1. tetragonal Sr2NbTiO6 (space group No. 123), neutral vacancy on the Sr sublattice (V(Sr)), 30-site supercell: DFT (PBEsol) mean outward shift of the defect site's first shell of neighbours 0.079 Å, largest shift of a host atom 0.106 Å
2. W2Se3Te (space group Pmn21), sheet, 1 layer: DFT (r2SCAN) computed smallest direct gap 1.581 eV
3. orthorhombic GeSe2 (space group No. 43), (100) slab, 9.8 Å thick film: PET-OMat-S (machine-learned potential) surface energy 0.2 J/m2
4. orthorhombic GaAl11 (space group No. 38), neutral vacancy on the Al sublattice (V(Al)) (site 7 of 8), 36-atom host supercell, Ga-rich regime: PET-OMAD-S (machine-learned potential) defect formation energy 0.6 eV
5. hexagonal Hf3ZrNb4N8 (space group No. 187): r²SCAN+SOC density of states within about 0.4 eV of the Fermi level 0.356 states/eV per atom
6. alpha-MoSi2: DFT (r2SCAN) energy of formation -0.5 eV/atom; vs expt.: formation enthalpy -131.9 kJ/mol, or -0.4557 eV/atom (tetragonal)
7. 3R-WS2 (space group R3m), sheet, 1 layer: DFT (PBEsol) computed band gap 1.9 eV; vs expt.: WS2 (R3m): optical gap 1.95 eV (film, 1 layer, 295 K, micro-photoluminescence peak)
8. trigonal GeTiO4 (space group No. 149): DFT (r2SCAN) energy of formation -2.5 eV/atom
9. Fe (space group Fm-3m), (001) surface, 18.7 Å film: r²SCAN+rVV10 (remark: doubtful) work function 5.1 eV; vs expt.: Fe (Im-3m): work function 4.67 eV ((001) face)
10. PdZn3 (space group P-6m2), neutral Zn vacancy (next to 3 Pd and 9 Zn), 36-atom cell: DFT (r2SCAN) mean outward shift of the defect site's first shell of neighbours -0.047 Å, largest shift of a host atom 0.071 Å
11. beta-Ge3N4 (space group No. 176), (0001) slab, 6.2 Å thick film: DFT (r2SCAN) (remark: doubtful: it includes the strain energy of another functional's geometry) surface energy 2.2 J/m2
12. trigonal PdAgCuIn (space group No. 156), (11-20) slab, 4.6 Å thick film: DFT (PBE) mean distance to the nearest neighbour 2.615 Å, distance between the film's outermost nuclei 3.832 Å, shortest distance between two atoms 2.414 Å
13. tetragonal Bi2O2Te (space group No. 139): DFT (PBE) lattice constant a 4.014 Å, lattice constant c 12.88 Å, density 9.240 g/cm³, mean distance to the nearest neighbour 2.580 Å, shortest distance between two atoms 2.361 Å; vs expt.: a = 3.98, c = 12.7 Å (tetragonal layered)
14. rhombohedral Hf5Zr2N7 (space group No. 166), Pb substitutional on Hf (Pb(Hf)) (site 2 of 3), 20% Pb-doped: DFT (r2SCAN) density of states within about 0.4 eV of the Fermi level 0.194 states/eV per atom
15. orthorhombic Hf2ZrC3 (space group No. 71), (001) slab, 14.7 Å thick film: PET-OMat-S (machine-learned potential) surface energy 3.3 J/m2
16. WSnS4 (space group Imma): DFT (LDA) computed band gap 0.0 eV
17. WZ GaAs, (10-10) slab, 6.9 Å thick film: revPBE+D3(BJ) electron affinity 3.6 eV; vs expt.: GaAs (F-43m): electron affinity 4.1 eV
18. tetragonal LiFeP (space group No. 129), Co substitutional on Fe (Co(Fe)), 1-in-8 replacement: DFT (PBEsol) density of states within about 0.4 eV of the Fermi level 0.461 states/eV per atom
19. ThCr2Si2-type KNi2Se2, neutral vacancy on the Ni sublattice (V(Ni)), 25-site supercell: SCAN density of states within about 0.4 eV of the Fermi level 1.042 states/eV per atom
20. cubic CoFe (space group No. 221), (110) slab, 11.7 Å thick film: DFT (LDA) mean distance to the nearest neighbour 2.362 Å, distance between the film's outermost nuclei 9.835 Å, shortest distance between two atoms 2.302 Å
21. orthorhombic Pd5PtGe3 (space group No. 38): DFT (PBEsol) lattice constant a 3.485 Å, lattice constant b 11.51 Å, lattice constant c 6.660 Å, density 11.75 g/cm³, mean distance to the nearest neighbour 2.515 Å, shortest distance between two atoms 2.461 Å
22. theta-Al2O3, (001) slab, 16.4 Å thick film: DFT (PBEsol) computed band gap 2.8 eV; vs expt.: bulk Al2O3 (θ, C2/m): band gap 7.4 eV
23. orthorhombic CdZnSe2 (space group No. 26), (010) slab, 21.6 Å thick film: HSE06@PBE computed band gap 1.9 eV; vs expt.: bulk CdZnSe2 (alloy, F-43m): band gap 2.1 eV (experimental value quoted from Adachi's 2009 compilation)
24. rhombohedral BaSrF2I2 (space group No. 166): DFT (PBE) (remark: doubtful: it includes the strain energy of another functional's geometry) energy of formation -2.6 eV/atom
25. monoclinic TaNbO5 (space group No. 11): DFT (PBEsol) shortest distance between two atoms 1.799 Å
26. tetragonal BaTi2As2O (space group No. 123): DFT (PBEsol) lattice constant a 4.006 Å, lattice constant c 7.239 Å; vs expt.: a = 4.046, c = 7.272 Å (powder)
27. cubic Nb6AlIn (space group No. 200), neutral antisite Nb on the In sublattice (Nb(In)), 32-site supercell: DFT (r2SCAN) mean outward shift of the defect site's first shell of neighbours -0.036 Å, largest shift of a host atom 0.043 Å
28. RuAl, (110)-cut slab, ≈12 Å thick, Al → Ti substitution at the outermost Al sites: DFT (LDA) mean distance to the nearest neighbour 2.528 Å, height between the outermost atoms 10.43 Å, distance from a replaced site to the nearest atom of the rest of the film 2.510 Å
29. monoclinic Hf4ZnSn (space group No. 12): DFT (PBEsol) lattice constant a 10.63 Å, lattice constant b 3.643 Å, lattice constant c 6.575 Å, density 12.29 g/cm³, mean distance to the nearest neighbour 2.912 Å, β of the conventional cell 107.7 °
30. rhombohedral NaLiTaNbS6 (space group No. 146): DFT (PBEsol) density 3.993 g/cm³, mean distance to the nearest neighbour 2.405 Å, lattice constant a 6.295 Å, lattice constant c 18.04 Å, mean distance from Li to its 6 nearest neighbours 2.623 Å, mean distance from Na to its 6 nearest neighbours 2.813 Å
31. monoclinic HfO2, N substitutional on O (N(O)) (4-fold site), 12.5% N-doped: DFT (r2SCAN) (remark: doubtful) largest spin moment on one atom 0.517 μB
32. BaCaAl8 (space group Cmmm), K substituting for Ba, 1 in 4: DFT (PBE) density of states within about 0.4 eV of the Fermi level 0.285 states/eV per atom